First-principles data

DFT (PBEsol) gives orthorhombic BaCa3S4 [Cmmm] a K0 of 56 GPa.

rev-vdW-DF2 gives orthorhombic LaIrGa2 [Cmcm] an E_form of -0.68 eV/atom.

DFT (PBEsol) gives orthorhombic LaFe [Cmcm] (remark: doubtful: it relaxed to a cell whose proportions differ from the given one's by over 8%; without LO-TO splitting) a highest Γ-point phonon frequency of 253 1/cm.

r2SCAN meta-GGA gives monoclinic copper(II) hexafluorozirconate [P2_1/c] (remark: doubtful: it includes the strain energy of another functional's geometry) an E_form of -3.03 eV/atom.

r2SCAN meta-GGA predicts that tetragonal RbAgHgS2 [I-4m2] has an electron band mass of 0.18 m_0.

DFT (PBEsol) gives NaLiPb2Cl6 [R3] a K0 of 21 GPa.

HSE06 hybrid DFT gives monoclinic La6As3PSe2 [C2/m] an E_form of -2.00 eV/atom.

DFT (PBEsol) predicts that rhombohedral Ta3WB3 [R3m] (at 12 GPa) has a density of electronic states g(E) within roughly 0.2 eV on either side of the Fermi level of 0.406 states/eV per atom.

DFT (PBEsol) gives Y4AuAsSe2 [P2/m] a density of electronic states g(E) within roughly 0.2 eV on either side of the Fermi level of 0.510 states/eV per atom.

r2SCAN meta-GGA predicts that La2Ru2CPb2 [C2/m] (at 0.5 GPa) has a volume per atom of 23.0 Å^3/atom.

HSE06+D3 gives triclinic C18H14O2S2 [P-1] a volume per atom of 10.6 Å^3/atom. Measurements on it find a volume of 10.94 Å³/atom (293 K, diffraction).

HSE03 predicts that monoclinic Y2S2Se [C2] (remark: doubtful: it includes the strain energy of another functional's geometry) has a relative energy E_rel (reference: Immm ordering) of 18.24 meV per atom.

HSE06 hybrid DFT predicts that trigonal Mg4Zn4S7Se [P3m1] has an electron band mass of 0.22 m_0.

PET-OMat-S (machine-learned potential) gives ErZrBi [P4/nmm] a c44 of 22.43 GPa and a ν_VRH of 0.360.

DFT (PBEsol) predicts that tetragonal Mg2GeTe4 [I-42m] (in the Mg2SiTe4 lattice) has a shear modulus (VRH average) of 7.47 GPa, an E_Hill of 20.23 GPa, a c11 of 38.30 GPa, a c12 of 13.67 GPa and a c13 of 21.38 GPa.

r2SCAN meta-GGA predicts that tetragonal HfZrSi2 [P4/mmm] (uniaxially strained by +1% along [100]) has a volume per atom of 19.4 Å^3/atom.

mBEEF predicts that monoclinic silver aluminium diselenide [Cm] has a calculated bandgap of 0.00 eV. In the lab, AgAlSe2 (I-42d) shows a band gap of 2.55 eV.

PET-OMAD-S (machine-learned potential) gives monoclinic YScTl2Se4 [P2/m] a lowest zone-center optical phonon frequency (negative if imaginary) of 29.13 1/cm.

r²SCANh predicts that monoclinic TlAgCdS2 [P2/c] has a calculated direct band gap of 2.730 eV.

DFT (PBEsol) predicts that trigonal Ga4Al2As3Bi3 [P3m1] (in the Ga4Al2As3Sb3 lattice) has a shear modulus (VRH average) of 26.23 GPa, an E_Hill of 69.34 GPa, a c11 of 102.8 GPa, a c12 of 50.36 GPa, a c13 of 39.39 GPa and a c33 of 119.0 GPa.

MACE-MPA-0 (machine-learned potential) gives monoclinic Ag2P2O7 [C2/m] a K0 of 44 GPa.

TASK predicts that orthorhombic CH4N2Te [Pnma] (remark: doubtful) has an electron band mass of 1.55 m_0.

PBEsol+SOC predicts that tetragonal ScPt5Sb [P4/mmm] (uniaxially strained by +3.6% along [100]) has a calculated bandgap of 0.00 eV.

LAK gives orthorhombic Al6PSb5 [Pmmm] (at 6 GPa) a density of electronic states g(E) within roughly 0.4 eV on either side of the Fermi level of 0.402 states/eV per atom.

r2SCAN meta-GGA predicts that tetragonal Pt4Ni [I4/mmm] has an E_form of -0.07 eV/atom.

r²SCAN+D3(BJ)-ATM predicts that rhombohedral Cu2AlInO4 [R-3m] (in the Cu2InGaO4 lattice) (remark: doubtful) has a directional harmonic mean hole mass ⟨1/mh*⟩⁻¹ of 3.555 m_0.

rev-vdW-DF2 predicts that trigonal Ac2SiI2 [P-3m1] has a K0 of 22 GPa.

SevenNet-l3i5 (machine-learned potential) gives tetragonal K2GeI6 [I4/m] a lowest zone-center optical phonon frequency (negative if imaginary) of 15.69 1/cm.

r2SCAN meta-GGA gives cubic titanium(III) phosphide [Fm-3m] a density of electronic states g(E) within roughly 0.2 eV on either side of the Fermi level of 0.641 states/eV per atom, a mean carrier speed at the Fermi energy of 5.388 10⁵ m/s, a shear modulus (VRH average) of 87.93 GPa, an E_Hill of 218.9 GPa, a c11 of 331.1 GPa and a c12 of 48.74 GPa.

DFT (PBEsol) predicts that trigonal Co3Pt4Cu5 [P3m1] has a volume per atom of 12.7 Å^3/atom.

DFT (PBEsol) predicts that monoclinic La4WAs2Te [P2/m] (remark: without LO-TO splitting) has a highest Γ-point phonon frequency of 179 1/cm.

rev-vdW-DF2 predicts that monoclinic MnS5F [C2] has a net magnetization of 0.50 Bohr magnetons per atom.